Simulation summary

Sn2Hg3Cs2S8 in P-1 by DFT-PBEsol → minimum optical phonon frequency ω_min at the Γ point (imaginary modes negative) 26.34 cm-1
ScInGaN3 in P3m1, at 6 GPa by WC → volume 10.8 Å^3/atom
Nb2RuAg in P4/mmm by PBEsol+DMFT → largest lasting magnetic moment of any d shell in the paramagnetic regime 0.125 μB, max. d-shell μ_inst 1.743 μB, effective mass enhancement 1.144
Cu2Rh in P-3m1 by DFT-r2SCAN → electron-phonon resistivity at 300 K 9.8 uOhm cm
AuAg3Te2 in R32 by DFT-r2SCAN → volume 29.1 Å^3/atom [experiment: AuAg3Te2 (I4132): volume = 23.37 Å³/atom (diffraction)]
TiV2TaC4 in Pmm2 by DFT-r2SCAN → a-axis length 3.026 Å, cell length b 4.288 Å, c-axis lattice parameter 6.051 Å, density 8.010 g/cm³, mean nearest-neighbor separation 2.108 Å
Hg2Cu4SiGeS8 in Pm by DFT-PBEsol → polycrystalline transverse sound velocity 2.330 km s⁻¹, elastic Debye temperature θD 291.2 K
LiCaCoH6 in F-43m by DFT-PBEsol → theoretical band-gap energy 1.86 eV
VZrS3Te in P3m1 by vdW-DF2 → volume 24.8 Å^3/atom
VW2B4 in Immm by SOGGA → E_f -0.60 eV per atom
Cu2Pd3Ge in Cmmm, uniaxial [010] strain of -2% by PET-MAD-S 1.6 (machine-learned potential) → minimum optical phonon frequency ω_min at the Γ point (imaginary modes negative) 90.36 cm-1
Mo4S2Se5Te in P3m1 by rVV10 → compression modulus 47 GPa
Ir4SO3Cl4 in P3m1 by r2SCAN+D3(BJ) → electron effective mass 0.77 m_0
Ir2Co5NiGe4 in Fmm2 by DFT (LDA) → density of states N(E) averaged over approximately EF ± 0.4 eV 1.114 states/eV per atom, spin polarization ratio near the Fermi energy -42.97 %, maximum atom-resolved spin moment 1.105 μB
ZnAl2B6 in P6/mmm by DFT-PBEsol → E_f 0.03 eV per atom
GaPd2La in R-3m by DFT-HSE06 → E_f -1.00 eV per atom